Q: What does LDA give for cubic perovskite CdTiO3 (Pm-3m) (remark: doubtful)?
A: The density of states within about 0.2 eV of the Fermi level is 0.028 states/eV per atom.

Q: What does PBEsol give for Mg2SSe3Zn2 (P3m1) (ε_biax = -1% in the (0001) plane)?
A: The energy relative to the unstrained cell is 1.664 meV/atom and the mean in-plane stress, positive in tension is -1.078 GPa.

Q: What does PBE0 give for rock-salt CdS (Fm-3m)?
A: The calculated band gap is 1.6 eV.
In the lab, CdS (P63mc) shows a band gap of 2.4 eV (295 K).

Task: estimate the PBEsol result for BaO3Ti (Amm2) (ε_biax = -2% in the (100) plane) (remark: without LO-TO splitting).
Answer: top optical phonon 503 cm-1
In the lab, unstrained BaO3Ti (Amm2) shows a highest zone-centre phonon of 532 cm⁻¹ (Raman scattering).

Q: What does PBE give for NbO6Sr2Ti (P4/mmm)?
A: The energy of formation is -3.0 eV/atom.

Task: estimate the PET-OMat-S (machine-learned potential) result for ordered ZnS0.5Se0.5 (P3m1) (P3m1 site ordering, fraction of unlike pairs = 12%).
Answer: volume 22 Å³/atom

Task: estimate the vdW-DF result for Cu3In (P-3m1) (at the lattice parameters of Ag3In).
Answer: density of states within about 0.2 eV of the Fermi level 0.356 states/eV per atom

Task: estimate the PBE result for CdZnO2 (R3m) (+3% uniaxial strain along [0001], other dimensions held).
Answer: lowest optical phonon at the zone centre (negative if imaginary) 68.92 cm⁻¹

Q: What does vdW-DF-cx give for ordered Si1.5Ge0.5C (I-4m2) (ε_biax = -1.5% in the (001) plane)?
A: The density of states within about 0.2 eV of the Fermi level is 0.202 states/eV per atom.

Q: What does PBE+U give for Ni2O4Sr (Pnma)?
A: The energy of formation is -1.6 eV/atom.

Task: estimate the optB88-vdW result for STi (P6_3/mmc) (+1% axial strain along [0001] at fixed cross-section).
Answer: density of states within about 0.2 eV of the Fermi level 0.608 states/eV per atom and mean Fermi velocity 2.590 10⁵ m/s

Q: What does PBE give for NaLiTaNbO6 (R3) (-0.8% biaxial strain in the (0001) plane)?
A: The hole mass (harmonic mean over directions) is 2.857 m_e, the energy relative to the unstrained cell is 1.155 meV/atom and the mean in-plane stress, positive in tension is -1.703 GPa.

Task: estimate the PBE result for CoSbTl (Pna2_1).
Answer: net moment 0.0 μB/atom

Q: What does MACE-MPA-0 (machine-learned potential) give for ZrVCSi (R3m)?
A: The volume is 14 Å³/atom.

Q: What does SevenNet-l3i5 (machine-learned potential) give for Hf3NbN4 (Pm-3m)?
A: The energy of formation is -1.6 eV/atom.

Task: estimate the LDA (VWN) result for Al6NbTi (Cmmm) (under uniaxial strain of -1% in the [100] direction).
Answer: density of states within about 0.2 eV of the Fermi level 0.317 states/eV per atom

Q: What does rev-vdW-DF2 give for BeC2In2Si (P-6m2)?
A: The density of states within about 0.2 eV of the Fermi level is 0.220 states/eV per atom.

Task: estimate the PBEsol result for AsGaInSb (Pm).
Answer: volume 28 Å³/atom

Task: estimate the PBEsol result for CdIn4Se8Zn (C2) (under uniaxial strain of +0.5% in the [001] direction).
Answer: hole mass (harmonic mean over directions) 0.224 m_e, energy relative to the unstrained cell 0.079 meV/atom and uniaxial stress, positive in tension 0.229 GPa

Q: What does PBEsol give for IrRuNiAl3 (P3m1)?
A: The energy of formation is -0.8 eV/atom.

Task: estimate the PBEsol result for IrSTe (Cm).
Answer: density of states within about 0.2 eV of the Fermi level 0.252 states/eV per atom

Task: estimate the PBEsol result for SnSi4C5 (R3m) (+3% biaxial strain in the (0001) plane).
Answer: volume 12 Å³/atom

Task: estimate the GFN1-xTB (tight binding) result for ordered AlSb0.25As0.75 (P-43m) (ε_biax = +1.5% in the (001) plane).
Answer: volume 23 Å³/atom

Task: estimate the SevenNet-l3i5 (machine-learned potential) result for AlGaInSb3 (P3m1).
Answer: shear modulus (Hill average) 15.35 GPa, Young's modulus (Hill average) 40.12 GPa, elastic constant C11 58.89 GPa, elastic constant C12 25.35 GPa, elastic constant C13 21.16 GPa and elastic constant C33 58.53 GPa